KCrCl$_2$ [#140] / r2SCAN+U / formation energy -1.37 eV/atom
Nowotny–Juza lithium zinc nitride / r2SCANh / formation energy -0.40 eV/atom; vs measured: formation enthalpy -0.475 eV/atom (powder, high-temperature oxide melt drop solution calorimetry)
TaRe3 [P63/mmc], no spin / DFT-r2SCAN / formation energy 0.12 eV/atom
LuNiP [#187] / DFT-r2SCAN / formation energy -1.29 eV/atom
P$_2$Br$_3$Cl$_4$ [#146] / r2SCAN+D4 / formation energy -0.59 eV/atom
ThRh$_6$As$_4$ [#187] / DFT-PBEsol / formation energy -0.71 eV/atom
LiYCdAs$_2$ [#156] / DFT-r2SCAN / formation energy -1.04 eV/atom
CsBa$_2$Ta$_3$O$_8$S$_2$ [#123] / DFT-PBE / formation energy -2.58 eV/atom
CuBeP [F-43m] / DFT-r2SCAN / formation energy -0.16 eV/atom
caesium calcium chloride [#167] / r2SCAN+rVV10 / formation energy -2.69 eV/atom
NaSrTaO$_4$ [#129] / DFT-HSE06 / formation energy -2.79 eV/atom
K2Cd3As4 [Ibam] / r2SCAN+rVV10 / formation energy -0.36 eV/atom
BeSiF$_6$ [#225] / DFT-r2SCAN / formation energy -3.30 eV/atom
Cs$_3$Mg$_2$F$_7$ [#139] / DFT-r2SCAN / formation energy -3.40 eV/atom
GaPN$_2$ [#122] / DFT-r2SCAN / formation energy -0.05 eV/atom
MgNiO$_2$ [#123] / HSE06+D3 / formation energy -2.24 eV/atom
CsSr$_2$ReO$_6$ [#85] / DFT-r2SCAN / formation energy -2.47 eV/atom
Sr$_3$Os$_2$Tc$_2$O$_{12}$ [#155] / DFT-r2SCAN / formation energy -2.04 eV/atom
Lu$_2$WO$_6$ [#163] / DFT-r2SCAN / formation energy -3.19 eV/atom
double perovskite barium erbium niobate / DFT-r2SCAN / formation energy -3.43 eV/atom
Na$_7$Re$_2$N$_7$ [#2] / DFT-r2SCAN / formation energy -0.35 eV/atom
ThCr2Si2-type SrCo$_2$P$_2$ / DFT-r2SCAN / formation energy -0.84 eV/atom
KInTe$_2$ [#122] / DFT-HSE06 / formation energy -0.80 eV/atom
Cs6AuO2I [P-6m2] / DFT-r2SCAN / formation energy -1.15 eV/atom
TlInF$_2$ [#15] / r2SCAN+rVV10 / formation energy -1.88 eV/atom
NaCuZnS$_2$ [#11] / HSEsol / formation energy -0.87 eV/atom
CoFe$_2$ReN$_4$ [#121] / DFT-r2SCAN / formation energy -0.04 eV/atom
dilithium carbonate [#36] / DFT-HSE06 / formation energy -1.95 eV/atom; vs measured: Li2CO3 (C2/c): formation enthalpy -1215.9 kJ/mol (298 K)
Ba$_2$B$_6$O$_{11}$ [#7] / DFT-r2SCAN / formation energy -2.81 eV/atom
Li$_2$Co$_2$(SO$_4$)$_3$ [#5] / r2SCAN+U / formation energy -1.72 eV/atom
Ni$_3$B$_2$ [#225] / DFT-r2SCAN / formation energy -0.22 eV/atom
CsBi$_2$F$_7$ [#15] / DFT-PBE / formation energy -2.49 eV/atom